First-principles data

## WN2 (space group Fd-3m), Ge substituting for N, 1 in 16
PBE results
lattice constant a: 8.723 Å
average distance from the dopant site to its 2 nearest neighbors: 2.382 Å
volume change per atom: 5.217 %

## rock-salt lead monotelluride (space group Fm$\bar{3}$m)
PBEsol results
mean atomic volume: 33.2 Å³ per atom
experiment: volume = 33.73 Å³/atom (diffraction)

## (100) Y$_{2}$Ni$_{2}$Ge surface (space group Immm), 8.2 Å thick film
PBEsol results
calculated band-gap energy: 0.00 eV

## Bi$_{2}$Te$_{2}$S (space group R$\bar{3}$m), 2D sheet, 2 monolayers
r²SCAN results
conduction band minimum below the vacuum level: 4.47 eV

## rutile iridium(IV) oxide, neutral missing Ir atom, 24-atom cell, O-rich growth conditions
RPBE results
remark: doubtful: it includes the strain energy of another functional's geometry
defect formation energy: 0.32 eV

## Cd$_{3}$SeTe$_{2}$ (space group Pm)
RPBE results
calculated width of the largest electronic gap close to E$_{F}$: 0.677 eV
calculated energy of the lowest unoccupied state relative to the highest occupied state: 0.677 eV

## InPbTe2 (space group R-3m), Cl substituting for Te, 25% Cl
LDA results
remark: doubtful
electronic density of states near the Fermi level (within about 0.4 eV): 0.326 states/eV per atom

## beta-trisilicon tetranitride (space group P6$_{3}$/m)
PBEsol results
lattice constant a: 7.628 Å
unit-cell edge length c: 2.912 Å
density ρ: 3.176 g/cc
mean NN distance: 1.737 Å
minimum nearest-neighbour distance: 1.734 Å
experiment: a = 7.608, c = 2.911 Å (β), density = 3190 kg/m³, or 3.19 g/cm³ (β, theoretical pore-free density)

## (100) ordered Zr$_{0.5}$Ti$_{0.5}$Si surface (space group Pmn2$_{1}$), 5.6 Å thick film
LDA results
workfunction: 3.87 eV

## Ga$_{13}$C$_{2}$ (space group R$\bar{3}$m)
PBE+D3(BJ) results
remark: doubtful
electronic density of states near the Fermi level (within about 0.4 eV): 0.251 states/eV per atom

## TiMoN$_{2}$ (space group P$\bar{6}$), W-for-Mo substitution (site 1 of 3), 1 out of 9
PBE results
remark: doubtful
electronic density of states near the Fermi level (within about 0.4 eV): 0.232 states/eV per atom

## rock-salt indium mononitride
r²SCAN results
mean atomic volume: 12.7 Å³ per atom
experiment: InN (P63mc): volume = 15.39 Å³/atom (diffraction)